Compound & Space group & Case & Functional & Remark & Result & measured \\
\hline
TaWS4 & - & La substituting for Ta in a sheet, 1 in 6 & r2SCAN & - & energy of substitution 1.15 eV & - \\
tetragonal Ca₂ZnN₂ & I4/mmm & - & MACE-MPA-0 (machine-learned potential) & - & mean atomic volume 16.3 Å^3/atom & volume = 16.26 Å³/atom (diffraction) \\
tetragonal diplatinum silicide & - & (100) face, slab thickness = 7.9 Å & PBEsol & - & work function 5.30 eV & Pt2Si (I4/mmm): work function = 5.17 eV (photoemission in ultrahigh vacuum) \\
InScAlN3 & P3m1 & - & r2SCAN & - & calculated width of the largest electronic gap close to E_F 2.096 eV; calculated electronic gap between occupied and empty levels 2.096 eV & - \\
Mg3Zn2O5 & I4/mmm & (110) surface, 4.2 Å film & r2SCAN+D3(BJ)-ATM & - & ionization potential (IP) 5.14 eV & - \\
Hf2ZrCN2 & Pm & - & PET-OMat-S (machine-learned potential) & - & E_form -1.57 eV atom⁻¹ & - \\
tetragonal Fe₃Ni₂ & P4/mmm & Co at the Fe position (Co_Fe) (site 3 of 4), 8.33% Co doping & PBEsol & - & a-axis lattice constant 2.445 Å; unit-cell edge length c 18.07 Å; average distance from the dopant site to its 12 nearest neighbors 2.464 Å; ΔV/V (per-atom volumes) 0.090 % & - \\
cubic PdCd₃ & Pm-3m & Fe at the Pd position (Fe_Pd), site fraction 1/8 & PBEsol & - & energy of substitution 1.98 eV & - \\
hexagonal InScO₃ & P6₃/mmc & (10-10) face, slab thickness = 12.0 Å & MACE-MPA-0+D3(BJ) (machine-learned potential) & - & specific surface energy 1.38 J/m² & - \\
BaCaSn2O6 & Fm-3m & - & SevenNet-0 (machine-learned potential) & - & compression modulus 140 GPa & - \\
Al₂TeSe & - & Bi at the Se position (Bi_Se) in a sheet, site fraction 1/12 & HSE06 & - & calculated width of the largest electronic gap close to E_F 1.401 eV; calculated electronic gap between occupied and empty levels 0.906 eV; net spin magnetic moment per cell 1 Bohr magnetons; maximum spin magnetic moment on a single atom 0.277 Bohr magnetons & - \\
Bi₂Br₃I₃ & - & two-dimensional structure & PBE & doubtful & EA 4.07 eV & - \\
orthorhombic PtPdGe₂ & Pmn2₁ & - & PBE & - & electronic density of states near the Fermi level (within about 0.2 eV) 0.253 states/eV per atom & - \\
cubic cesium lead chloride & - & - & PBE+D3(BJ) & - & mean atomic volume 36.4 Å^3/atom & volume = 35.22 Å³/atom (diffraction) \\
tetragonal RbMg₂AsSe & I-4m2 & neutral native Rb interstitial (Rbᵢ), -1% biaxial strain in the (001) plane of the ordered structure, 25-atom supercell, referenced to the pure elements & MACE-MPA-0 (machine-learned potential) & - & formation energy -0.07 eV & - \\
monoclinic Cu₄SeSO₁₀ & Cm & - & LDA & - & net magnetic moment μ 0.02 μ_B/atom & - \\